First-principles data

| compound | space group | system | functional | remark | result | experimental value |
|---|---|---|---|---|---|---|
| hexagonal Ti4InC2Se | P-6m2 | - | AM05 | - | electronic DOS in a window of about ±0.2 eV centered on the Fermi energy 0.269 states/eV per atom | - |
| orthorhombic intermetallic In5Zn | Cmmm | - | BEEF-vdW | - | calculated energy gap 0.0 eV | - |
| trigonal intermetallic ZrHfMo | P3m1 | - | hybrid DFT (HSE06) | - | bulk modulus K 132 GPa | - |
| orthorhombic WMo3N4 (tungsten molybdenum nitride) | Cmm2 | - | DFT (r2SCAN) | - | formation energy from the elements -0.4 eV per atom | - |
| tetragonal intermetallic ScIn2Al | P4/mmm | - | DFT (r2SCAN) | doubtful | average Fermi velocity 6.155 10⁵ m/s | - |
| monoclinic Bi4S5Te | C2/m | - | r2SCAN+SOC | - | formation energy from the elements -0.2 eV per atom | - |
| triclinic CsVSSe2 | P-1 | - | DFT-PBEsol | - | formation energy from the elements -0.9 eV per atom | - |
| NiAs-type MgSe | P63/mmc | -1.5% (0001) biaxial strain | DFT (r2SCAN) | - | volume 20 Å³/atom | - |
| cubic Mg6GeO8 | Fm-3m | - | G0W0+BSE | - | n(589 nm) with excitonic effects 1.742 | - |
| orthorhombic FeSb2 (iron antimonide) | Pnnm | - | OFR2 | - | electronic DOS in a window of about ±0.2 eV centered on the Fermi energy 0.264 states/eV per atom | - |
| enargite Cu3AsS4 | - | -0.5% (100) biaxial strain | DFT-PBEsol | - | volume 18 Å³/atom | unstrained Cu3AsS4 (Pmn21): volume 18.46 Å³/atom (diffraction) |
| tetragonal intermetallic Ta3TiW4 | P4/mmm | - | PET-OMAD-S (machine-learned potential) | - | lowest optical-branch frequency at the BZ center (negative for an imaginary mode) 46.21 cm^-1 | - |
| CuPt-type PtAg | - | - | HISS | - | electronic DOS in a window of about ±0.2 eV centered on the Fermi energy 0.297 states/eV per atom; average Fermi velocity 11.58 10⁵ m/s | - |
| In6PAs5 | C222 | - | PET-MAD-S 1.6 (machine-learned potential) | - | isotropic shear modulus μ (Hill approximation) 24.61 GPa; VRH Young's modulus 64.52 GPa; Poisson's ratio ν_H in the Hill approximation 0.311; Vickers hardness H_V from an empirical formula 3.717 GPa; longitudinal sound velocity v_l (polycrystalline) 4.066 km/s; isotropic aggregate V_S 2.131 km/s | - |
| rhombohedral Rb3Sc2AlSb3H3 | R3 | - | HISS+SOC | - | calculated minimum direct energy gap 2.412 eV | - |
| monoclinic Al4AsSbBi2 | P2/m | P = 2 GPa | N12 | - | electronic DOS in a window of about ±0.2 eV centered on the Fermi energy 0.398 states/eV per atom | - |